Simulation summary

silver indium sulfide (R-3m) / r2SCAN+rVV10 / volume: 24 Å3/atom [experimental value: volume 19.76 Å³/atom (diffraction)]
MoO9Te3 (P2_1) / r2SCAN+rVV10 / D_calc: 5.52 g/cc / signed distance to the hull of all other phases (positive above): 46 meV atom⁻¹ / cohesion energy: 4.37 eV per atom
Br6GeHf (R3), gap: HSE06 / the Bethe-Salpeter equation (on r2SCAN's bands, from HSE06's gap) / first bright exciton energy (based on the HSE06 gap): 2.86 eV
Ga2O13V4 (C2/m) / r2SCAN+U / formation energy per atom: -2.2 eV per atom
Lu2SnO (P4/nmm) / r2SCAN+rVV10 / volume: 20 Å3/atom
paramontroseite vanadium dioxide (Pnma) / Meep, on r2SCAN / WGP ER (λ = 365 nm): 9.4 dB / 365 nm transmittance as a wire-grid polarizer: 80 %
LiMgAlO3 (Imm2) / r2SCAN meta-GGA / bulk modulus B: 166 GPa
BiHfSbO4S (P21/c) / r2SCAN+rVV10 / bulk modulus B: 99 GPa